DFT results

With PBE, we obtain for LaIn3 (space group Pm-3m) a K_0 of 48 GPa.
With PBE+D3(BJ), we obtain for CuBiSbCl (space group #156) (remark: doubtful) a directional harmonic mean hole mass ⟨1/m_h*⟩⁻¹ of 0.193 m_0.
With SevenNet-l3i5 (machine-learned potential), we obtain for Li4AgF5 (space group #139) a formation energy of -2.47 eV atom⁻¹.
With PBE, we obtain for CsCl-type KI a directional harmonic mean hole mass ⟨1/m_h*⟩⁻¹ of 0.848 m_0.
With PBE, we obtain for In4Ga2P5As (space group #6) (-2% biaxial strain parallel to (100)) a maximum first-shell In–neighbour separation r_max of 2.646 Å and a lattice strain perpendicular to the (100) planes of 1.937 %.
As measured, PbSe0.5Te0.5 (alloy, Fm-3m) has a band gap of 0.3 eV (300 K, optical gap). With PBEsol0, we obtain for Pb2SeTe (space group R-3m) a calculated energy gap of 1.53 eV.
Calculations on a two-dimensional structure of ordered WSe1.5S0.5 (in-plane ε_xx = ε_yy = -2%) with GFN1-xTB (tight binding) yield a calculated minimum vertical band gap of 2.074 eV.
Calculations on CdMg3S2Te2 (space group #35) with SevenNet-0 (machine-learned potential) yield a K_0 of 41 GPa.
In experiments on LiZnN (F-43m), the band gap is 1.91 eV (at an unstated temperature). With GW (G₀W₀@LDA), we obtain for Nowotny–Juza LiZnN a calculated energy gap of 1.69 eV.
With HSE06, we obtain for RbCdF3 (space group Pm-3m) (on the lattice of RbZnF3) a calculated energy gap of 5.43 eV.
Calculations on ordered Hf0.5Zr0.5O2 (space group #88) (+2% biaxial strain parallel to (001)) with PBE yield a CBM effective mass of 0.81 m_0.
With r2SCAN, we obtain for NaSr2SiI (space group #99) (-2% uniaxial strain parallel to [001]) a lowest optical phonon frequency at Γ (imaginary shown as negative) of 43.23 cm-1.
In experiments on ZnO (wurtzite, P63mc), the band gap is 3.2 eV. With PBE, we obtain for ZnO (space group #186) a calculated energy gap of 0.66 eV.
Calculations on Sr2CoWO6 (space group Fm-3m) (at 2 GPa) with PBE yield a unit-cell edge length a of 7.937 Å, a volumetric mass density of 6.829 g/cc, a mean distance to the closest neighbouring atom of 2.118 Å and an average Co-site bond length (6 nearest neighbors) of 2.036 Å.
Calculations on SiSn (space group P63/mmc) with PBEsol (remark: without LO-TO splitting) yield an ω_max(Γ) of 448 cm-1.
With r2SCAN, we obtain for PtCoSi2 (space group #26) an electronic DOS in a window of about ±0.2 eV centered on the Fermi energy of 0.206 states/eV per atom.
With rev-vdW-DF2, we obtain for Sn8C7Ge (space group #156) (remark: doubtful) an electronic DOS in a window of about ±0.4 eV centered on the Fermi energy of 0.131 states/eV per atom.
Calculations on BiTaS2Se2 (space group #156) (at 3 GPa) with r2SCAN+rVV10 yield an electronic DOS in a window of about ±0.2 eV centered on the Fermi energy of 0.654 states/eV per atom.
With PBEsol, we obtain for NbP2 (space group #139) an elastic stiffness constant C13 of 77.43 GPa, an elastic stiffness constant C33 of 468.7 GPa, an elastic stiffness constant C44 of 79.23 GPa, a ν_H of 0.233, an aggregate compressional wave velocity V_P of 7.460 km s⁻¹ and a v_t (polycrystal) of 4.402 km s⁻¹.
Calculations on SnCSi6 (space group #160) with PBEsol (remark: without LO-TO splitting) yield an ω_max(Γ) of 568 cm-1.
Calculations on HfTe2 (space group #164) with vdW-DF-cx (remark: doubtful) yield an avg. Fermi velocity v_F of 5.070 10⁵ m/s.
Calculations on ordered Mg0.75Zn0.25O (space group #65) (uniaxial [010] strain of -2.4%, laterally clamped) with PBE (remark: doubtful) yield a directional harmonic mean hole mass ⟨1/m_h*⟩⁻¹ of 1.311 m_0.
With PBE, we obtain for WReO6 (space group #123) (+1.5% biaxial strain parallel to (110)) a lattice strain perpendicular to the (110) planes of -1.153 %.
With PBE, we obtain for AlN (space group #194) a lowest optical phonon frequency at Γ (imaginary shown as negative) of 183.1 cm-1.